DFT-PBEsol run on Ca4SeTe3 [Cmmm] finished: volume = 30 Å³/atom
DFT (r2SCAN) run on stannic oxide (SnO2) [Pbca] finished: volume = 11 Å³/atom [measured: SnO2 (P42/mnm): volume 11.92 Å³/atom (diffraction)]
r2SCAN+rVV10 run on CaLaPd2As2 [P-3m1] finished: volume = 22 Å³/atom
DFT-PBEsol run on Rb2LiScF6 [Fm-3m] finished: volume = 14 Å³/atom
DFT (r2SCAN) run on MgRuGa [Pmmm] finished: volume = 18 Å³/atom
DFT (r2SCAN) run on CsK2AsO4 [I-42m] finished: volume = 20 Å³/atom
rVV10 run on As2OSe2 [C2/m] finished: volume = 22 Å³/atom
DFT (LDA) run on TaW3Mo4 [Pmmm] finished: volume = 15 Å³/atom
DFT-PBEsol run on Ta5Co [Cmmm] finished: volume = 16 Å³/atom
DFT-PBEsol run on BaCu4As2 [Cmmm], P = 20 GPa finished: volume = 15 Å³/atom [measured: BaCu4As2 (R-3m) at ambient pressure: volume 18.09 Å³/atom (diffraction)]
DFT-PBEsol run on dimanganese boride (Mn2B) [I4/mcm], biaxially strained by +1% in the (100) plane finished: volume = 9 Å³/atom [measured: unstrained Mn2B (I4/mcm): volume 9.29 Å³/atom (diffraction)]
MS-B86bl run on MgAlSiN3 [P21] finished: volume = 11 Å³/atom
SevenNet-0 (machine-learned potential) run on Ga2PAs [P3m1], biaxially strained by +1% in the (0001) plane finished: volume = 22 Å³/atom
DFT-PBEsol run on Gd3RbTl2S6 [C2/m] finished: volume = 26 Å³/atom
rev-vdW-DF2 run on HfSnSe4 [Cm] finished: volume = 27 Å³/atom
vdW-DF-C09 run on Re4CoNiSn6 [Immm] finished: volume = 19 Å³/atom
DFT-PBEsol run on Sc6AlGaN2 [Fm-3m] finished: volume = 17 Å³/atom
DFT (LDA) run on PbSn3Te2Se2 [Cmmm] finished: volume = 29 Å³/atom
DFT-PBEsol run on wolframite-type GaTaO4 [P2/c] finished: volume = 11 Å³/atom
OFR2 run on CaTiPt2Sn [I-4m2] finished: volume = 20 Å³/atom
DFT (r2SCAN) run on YRhPdZn [F-43m] finished: volume = 17 Å³/atom
r2SCAN+rVV10 run on CdGeBr6 [R-3] finished: volume = 27 Å³/atom
SG4 run on WNbAl10 [P312] finished: volume = 16 Å³/atom
hybrid DFT (HSE06) run on AuGeSb [P3m1] finished: volume = 22 Å³/atom